- In2GaAlP4 (Cm, No. 8), -3.6% biaxial strain in the (100) plane, other dimensions held: PET-OMat-S (machine-learned potential) energy relative to the unstrained structure 34.12 meV atom⁻¹, direction-averaged in-plane stress σip (positive for tension) -6.906 GPa
- Ga4Bi3Sb (P-43m): hybrid DFT (HSE06) average volume per atom 31.2 Å^3/atom
- chloromagnesite (MgCl2): r2SCAN+D3(BJ) average volume per atom 22.1 Å^3/atom [lab value: volume 21.88 Å³/atom (diffraction)]
- HfSiGe2O8 (Cmm2): DFT (r2SCAN) ρ_calc 6.827 g/cm³, average nearest-neighbor distance ⟨dNN⟩ 1.848 Å, lattice parameter a 6.239 Å, b-axis lattice constant 6.390 Å, c lattice constant 5.855 Å, average distance from the Si site to its 6 nearest neighbors 1.816 Å
- InBi2O4Br (P4/mmm): DFT (r2SCAN) average volume per atom 16.9 Å^3/atom
- WMo2 (P-1, No. 2), +1.5% biaxial strain in the (010) plane: PET-MAD-S 1.6 (machine-learned potential) energy relative to the unstrained structure 7.882 meV atom⁻¹, direction-averaged in-plane stress σip (positive for tension) 5.271 GPa
- CaLaIrNi (Amm2, No. 38): DFT (LDA) theoretical VBM–CBM gap 0.00 eV
- Y6Pd2LiHg3 (I4mm, No. 107): DFT (r2SCAN) (remark: without LO-TO splitting) ω_max(Γ) 326 1/cm
- Sc2TaAsO8 (Cmmm, No. 65): DFT (r2SCAN) (remark: without LO-TO splitting) ω_max(Γ) 837 1/cm
- MgS (P42/mnm): DFT-PBEsol average volume per atom 23.5 Å^3/atom [lab value: MgS (Fm-3m): volume 17.61 Å³/atom (diffraction)]
- Y4O (Pm-3m, No. 221): hybrid DFT (HSE06) lowest zone-centre optic mode frequency (negative when imaginary) 136.6 1/cm
- BaLuO6I (P312), +3% biaxial strain in the (0001) plane, other dimensions held: MACE-MPA-0 (machine-learned potential) (remark: without LO-TO splitting) ω_max(Γ) 644 1/cm